Simulation summary

Compound; Symmetry; Case; Theory; Remark; Result; experimental value
Zr3Hf4N7; C2/m; neutral V_Zr (site 1 of 2), supercell of 42 atoms; r2SCAN; -; density of states N(E) averaged over approximately E_F ± 0.4 eV 0.280 states/eV per atom; -
GaRu5Ti4; P4/mmm; -; PBEsol; -; density of states N(E) averaged over approximately E_F ± 0.4 eV 0.318 states/eV per atom; -
Ta3W3Mo; Cm; Re substituting for W (site 1 of 3), 1 in 12; PBEsol; -; density of states N(E) averaged over approximately E_F ± 0.4 eV 0.585 states/eV per atom; -
Al4Ga2AuLa; P4/mmm; -; PBEsol; -; density of states N(E) averaged over approximately E_F ± 0.4 eV 0.264 states/eV per atom; -
iron(III) tellurate; P42/mnm; -; PBEsol; -; "density of states N(E) averaged over approximately E_F ± 0.4 eV 0.514 states/eV per atom; spin polarisation of the electronic states near the Fermi level -50.98 %; largest on-site spin moment 1.163 μB"; ordered moment 4.35 μB (for Fe, roughly, at 3 K, by neutron diffraction, on a polycrystal)
Zr5AlSb3; P63/mcm; Si substituting for Al, 1 in 4; HISS; -; density of states N(E) averaged over approximately E_F ± 0.4 eV 0.334 states/eV per atom; -
GaMo4GeC2; P-6m2; Zn_Ge, 1 in every 4 substituted; r2SCAN+SOC; -; density of states N(E) averaged over approximately E_F ± 0.4 eV 0.525 states/eV per atom; -
CoMnO4; Imma; -; PBEsol; -; "density of states N(E) averaged over approximately E_F ± 0.4 eV 0.677 states/eV per atom; spin polarisation of the electronic states near the Fermi level -31.22 %; largest on-site spin moment 2.495 μB"; -
Mo5Ta2; R-3m; neutral V_Mo (next to 10 Mo and 4 Ta), supercell of 28 atoms; MS-PBEl; -; density of states N(E) averaged over approximately E_F ± 0.4 eV 0.597 states/eV per atom; -
Ga3Co4Mn; R-3m; -; r2SCAN; -; "density of states N(E) averaged over approximately E_F ± 0.4 eV 0.585 states/eV per atom; largest on-site spin moment 3.151 μB"; -
Ag9Cu2Ti16; C2/m; large pair separation; LDA; -; density of states N(E) averaged over approximately E_F ± 0.4 eV 0.931 states/eV per atom; -
AgAuRhY; Pmmm; neutral V_Rh, supercell of 32 atoms; r2SCAN+SOC; -; density of states N(E) averaged over approximately E_F ± 0.4 eV 0.304 states/eV per atom; -
Sc6Te2Se; C2/m; neutral Sc vacancy (next to 2 Se), 27-atom cell; WC; -; density of states N(E) averaged over approximately E_F ± 0.4 eV 0.914 states/eV per atom; -
SrPdIn4; P21/m; La substituting for Sr, 1 in 4; HISS; -; density of states N(E) averaged over approximately E_F ± 0.4 eV 0.306 states/eV per atom; -
Al3RhIr2Zr3; P31m; neutral Al_Ir, supercell of 27 atoms; r2SCAN+SOC; -; density of states N(E) averaged over approximately E_F ± 0.4 eV 0.492 states/eV per atom; -
WNaCs2F6; Fm-3m; -; rev-vdW-DF2; doubtful: the average over energy may be far from the value at the Fermi level itself, and can even change the other way; density of states N(E) averaged over approximately E_F ± 0.4 eV 0.838 states/eV per atom; -